Calculated properties

Within MACE-MPA-0 (machine-learned potential), zinc-blende gallium monoarsenide (+6.75% shear strain between [110] and [001]) (remark: without LO-TO splitting) is found to have a highest zone-center phonon of 252 cm⁻¹. In the lab, unstrained GaAs (F-43m) shows a highest zone-centre phonon of 267.5 cm⁻¹ (zone-centre TO phonon).
Within WC, rhombohedral Bi (R-3m) (remark: doubtful) is found to have a density of states within about 0.4 eV of the Fermi level of 0.170 states/eV per atom.
Pb2HgCl6 (I4/mmm) was studied in GGA-PBEsol, where its electron effective mass equals 0.40 electron masses.
PrHg2 (P6/mmm) (+2.4% shear strain between [1-100] and [0001]) was studied in SCAN (remark: not the ground state; doubtful: it relaxed to a cell whose proportions differ from the given one's by over 8%), where its calculated band gap equals 0.00 eV.
Within GLLB-SC, Ge4SSeTe2 (Pm) (+1.12% shear strain between [100] and [010]) is found to have an electron effective mass of 0.32 electron masses.
Within HSEsol, KLaCrO4 (Cmmm) (spins ferromagnetic) is found to have a largest spin moment on one atom of 2.733 μB.
Ag3Au3GaSb (R3m) was studied in GGA-PBEsol, where its density of states within about 0.2 eV of the Fermi level equals 0.253 states/eV per atom.
Within SevenNet-l3i5 (machine-learned potential), In4P3N (P-43m) is found to have a volume of 23.1 Å³ per atom.
Within SevenNet-0 (machine-learned potential), W2NbSi6 (Fmmm) is found to have a bulk modulus of 204 GPa.
Within mBJ, YAlGa2N4 (I-4) (-1.6% uniaxial strain along [001]) is found to have an electron effective mass of 0.31 electron masses.
Within MS2, Co2PdSi6 (P-3m1) (on the lattice of Co2NiSi6) is found to have a density of states within about 0.2 eV of the Fermi level of 0.210 states/eV per atom.
HfNb2CN2 (C2/m) was studied in PET-OMat-S (machine-learned potential), where its shear modulus (Hill average) equals 144.7 GPa, its Young's modulus (Hill average) equals 367.3 GPa, its highest zone-centre vibration of the computed cell equals 666.8 cm⁻¹ and its energy relative to the Immm order equals -16.48 meV/atom.
Within GGA-PBEsol, LiPtF6 (R-3) is found to have a calculated band gap of 0.00 eV.
A free-standing 2D crystal of nickelous oxide (NiO) was studied in GGA-PBEsol, where its mean distance to the nearest neighbour equals 1.887 Å, its height between the outermost atoms equals 0.000 Å, its lattice constant a equals 2.669 Å and its mean distance from the Ni site to its 4 nearest neighbours equals 1.887 Å.
matlockite-type SrFCl was studied in MACE-MPA-0 (machine-learned potential), where its volume equals 20.4 Å³ per atom. Experiment gives it a volume of 19.74 Å³/atom (diffraction).
Cs2Sn2Cl3Br3 (Pmm2) (+1.2% biaxial strain in the (001) plane) was studied in GGA-PBEsol, where its calculated band gap equals 0.45 eV. As measured, unstrained CsSnCl1.5Br1.5 (alloy, Pm-3m) has a band gap of 2.26 eV (diffuse reflectance).
Within HSE06@PBE, spinel magnesium gallium oxide (Fd-3m) (-2% biaxial strain in the (001) plane) is found to have a calculated smallest direct gap of 4.749 eV.
Within GGA-PBE, ZrCr3N4 (Cmmm) is found to have a density of 6.383 g/cm³, a mean distance to the nearest neighbour of 2.105 Å, a lattice constant a of 5.995 Å, a lattice constant b of 8.555 Å, a lattice constant c of 3.076 Å and a mean distance from the Cr site to its 6 nearest neighbours of 2.122 Å.
CaLa2S4 (I-42d) was studied in PET-MAD-S 1.6 (machine-learned potential), where its formation energy equals -2.52 eV per atom.
PtS (P42/mmc) was studied in GW (G₀W₀@PBE), where its calculated band gap equals 1.25 eV. In experiments on it, the optical gap is 0.8 eV (298 K).
ordered Ge0.5Si0.5O2 (Cmmm) was studied in r²SCAN (remark: without LO-TO splitting), where its highest zone-center phonon equals 906 cm⁻¹.
lanthanum lutetium oxide (LaLuO3) (P-3m1) was studied in RPBE, where its electron effective mass equals 1.61 electron masses.
Hg2BiBr (R-3m) (at 6 GPa) was studied in GGA-PBE, where its density of states within about 0.2 eV of the Fermi level equals 0.442 states/eV per atom and its mean Fermi velocity equals 6.781 10⁵ m/s.
Within GGA-PBEsol, Co3Ni2Si10 (C2/m) (remark: without LO-TO splitting) is found to have a highest zone-center phonon of 413 cm⁻¹.
Within GFN1-xTB (tight binding), WMoS3Se (P3m1) (-1% biaxial strain in the (0001) plane) is found to have a volume of 17.4 Å³ per atom.
MnFe2 (P-3m1) (-4.5% biaxial strain in the (0001) plane) was studied in GGA-PBE, where its density of states within about 0.2 eV of the Fermi level equals 1.495 states/eV per atom and its mean Fermi velocity equals 3.196 10⁵ m/s.
chalcopyrite zinc germanium diarsenide (+1.5% uniaxial strain along [001]) was studied in DFT-LDA, where its lowest optical phonon at the zone centre (negative if imaginary) equals 69.36 cm⁻¹.
Within GGA-PBE, anti-Ruddlesden-Popper Sr4P2O (I4/mmm) is found to have a volume of 26.8 Å³ per atom.
Sr2CrReO6 (Fm-3m) (-3.6% biaxial strain in the (111) plane, other dimensions held) was studied in GGA-PBEsol (remark: doubtful), where its density of states within about 0.2 eV of the Fermi level equals 0.217 states/eV per atom, its spin polarisation near the Fermi level equals -88.36 %, its largest spin moment on one atom equals 2.040 μB, its energy relative to the unstrained cell equals 46.91 meV/atom and its mean in-plane stress, positive in tension equals -18.90 GPa.
Within r²SCAN+D3(BJ), WMo3S6Se2 (Cm) (at 6 GPa) is found to have a calculated band gap of 0.66 eV.
Within GGA-PBEsol, Ga4PAs2Sb (Pm) (-1% biaxial strain in the (100) plane) is found to have a lattice constant a of 7.033 Å, a lattice constant b of 4.002 Å, a lattice constant c of 6.946 Å, a density of 5.230 g/cm³, a mean distance to the nearest neighbour of 2.422 Å and a shortest distance from P to its first shell of neighbours of 2.350 Å.
Within GGA-PBE, rutile cobaltous fluoride is found to have a largest spin moment on one atom of 2.647 μB. Measurements on it find an ordered moment of 2.57 μB (rutile, powder, for Co, neutron diffraction).